| Crystal | Space group | System | Method | Remark | Result | observed |
|---|---|---|---|---|---|---|
| (100)-oriented ZrSiS surface | P4/nmm | 8.8 Å film | PBE | - | calculated band gap 0.00 eV | bulk ZrSiS (tetragonal layered, P4/nmm): band gap 0 eV (metallic, no gap) |
| (110)-oriented bcc Fe surface | - | 5.9 Å film | PBEsol | - | magnetic moment per atom 2.50 Bohr magnetons per atom | - |
| Ge4Si3C | R3m | As substituting for Ge (site 2 of 4), 1 in 16 | PBEsol | - | electronic DOS in a window of about ±0.4 eV centered on the Fermi energy 0.136 states/eV per atom | - |
| (110)-oriented AlAgLi2 surface | F-43m | 4.4 Å film | PBEsol | - | work function 3.39 eV | - |
| (010)-oriented BiSbSeTe2 surface | Cm | 8.5 Å film | PBEsol | - | ionisation energy 4.74 eV | - |
| SnMg3 | - | (0001) film, about 13 Å thick | PBEsol | - | lattice parameter a 6.266 angstrom; average nearest-neighbor distance 3.096 angstrom; separation of the outermost nuclei along the surface normal 10.34 angstrom | - |
| YSi2TaO8 | I-4 | - | HSE06@PBE | - | calculated band gap 5.40 eV | - |
| (11-20)-oriented PbSi2Ge3 surface | P3m1 | 8.3 Å film | PBE | - | average nearest-neighbor distance 2.478 angstrom; slab thickness d between the centres of the outermost atoms 7.694 angstrom; min. internuclear distance 2.386 angstrom | - |
| CoPAs2Cl2 | C2 | sheet, 2 layers | rev-vdW-DF2 | - | average nearest-neighbor distance 2.231 angstrom; separation of the outermost nuclei along the surface normal 11.16 angstrom; average spacing between neighboring layers 6.641 angstrom | - |
| (100)-oriented Al2Ga3As5 surface | Imm2 | 8.1 Å film | rSCAN | doubtful: it includes the strain energy of another functional's geometry | specific surface energy 0.76 J/m^2 | - |
| CuAgTi2 | P4mm | - | EAM (force field) | doubtful: it relaxed to a cell whose proportions differ from the given one's by over 8% | lowest q = 0 optical phonon frequency ν_opt (minus sign if imaginary) 128.8 cm^-1 | - |
| beta-Si3N4 | P63/m | C substituting for N (site 1 of 2), 1 in 16 | PBEsol | - | calculated widest gap in the density of states around EF 2.571 eV; calculated ε(lowest unoccupied) − ε(highest occupied) 0.190 eV | undoped Si3N4 (amorphous): band gap 5.0 eV (stoichiometric) |
| Cs2Pb2Cl3Br3 | Amm2 | - | PW91 | - | formation energy -1.75 eV/atom | - |
| (110)-oriented Al2CuTi surface | P4/mmm | 8.1 Å film | PET-MAD-S 1.6 (machine-learned potential) | - | specific surface energy 1.57 J/m^2 | - |
| InNa5Se4 | P2_1/m | - | PBEsol | - | calculated band gap 1.41 eV | - |
| Pd5MgP | P4/mmm | substitutional cadmium on the magnesium site (Cd_Mg), 1 in 4 | PBEsol | - | substitutional energy 0.96 eV | - |
| B20 NiSi | - | neutral nitrogen in an interstitial position (N_i), 32-atom cell | PBEsol | - | greatest distance moved by any host atom 0.579 angstrom | - |
| Bi2O2Se | I4/mmm | - | PBE+D4 | - | volume 18.6 Å³/atom | volume 18.49 Å³/atom (diffraction) |
| (11-20)-oriented InCuSe2 surface | R3m | 6.1 Å film | PBEsol | - | electron affinity 4.61 eV | InCuSe2 (I-42d): electron affinity 4.58 eV |
| Hg2SSe | P3m1 | - | r2SCAN | - | lattice parameter a 4.279 angstrom; c-axis lattice parameter 14.01 angstrom | - |
| SnO2 | P3_121 | - | PBE | - | bulk modulus B 16 GPa | SnO2 (rutile, P42/mnm): bulk modulus 211.73 GPa (298 K, isothermal, Hill average from single-crystal constants, ultrasonic pulse) |
| SnZrSe4 | P2/m | sheet, 1 layer | PBE+D3(BJ) | - | cleavage energy 0.39 J/m^2 | - |
| ReV3S8 | - | sheet | r2SCAN | - | ionisation energy 6.20 eV | - |
| Nb2YLaO8 | C2 | neutral oxygen vacancy (V_O) (site 3 of 4), 24-atom cell, from the pure elements | r2SCAN | - | defect formation energy 6.34 eV | - |